Computed values

| compound | symmetry | system | functional | volume [Å³ per atom] | lab value |
|---|---|---|---|---|---|
| calcium titanium oxide (CaTiO3) | R-3 | - | MACE-MPA-0 (machine-learned potential) | 12.4 | CaTiO3 (Pnma): volume 11.18 Å³/atom (diffraction) |
| omega-phase Ti | - | +0.75% uniaxial strain along [0001] | HSEsol | 16.5 | unstrained Ti (P63/mmc): volume 17.66 Å³/atom (diffraction) |